ZnTiN2 (I-42d) | r2SCAN | volume 11.9 Å³/atom
Mn2CoB2 (Cmmm) | r2SCAN | volume 9.2 Å³/atom
WSb₂O₆ (Fmm2) | r2SCAN | volume 14.2 Å³/atom [measured: WSb2O6 (P-1): volume = 14.04 Å³/atom (295 K, diffraction)]
KYHf₃CN₄ (R3m) | r2SCAN | volume 13.8 Å³/atom
Sb₂Si₂O₇ (Fdd2) | r2SCAN | volume 17.6 Å³/atom
Cs4Cu6O5 (P-62c) | r2SCAN+U | volume 21.5 Å³/atom
La₂RhIrB₂ (P2₁) | r2SCAN | volume 19.1 Å³/atom
ScPtAs (F-43m) | r2SCAN | volume 19.2 Å³/atom
KPtBi (P-6m2) | r2SCAN+rVV10 | volume 30.9 Å³/atom
LiCl (P63mc) | r2SCAN | volume 20.4 Å³/atom [measured: LiCl (Fm-3m): volume = 17.00 Å³/atom (diffraction)]
CuTa₃O₈ (P-1) | r2SCAN | volume 13.6 Å³/atom
ammonium fluorosilicate (I4/m) | rev-vdW-DF2 | volume 8.4 Å³/atom [measured: (NH4)2SiF6 (P63mc): volume = 8.50 Å³/atom (290 K, diffraction)]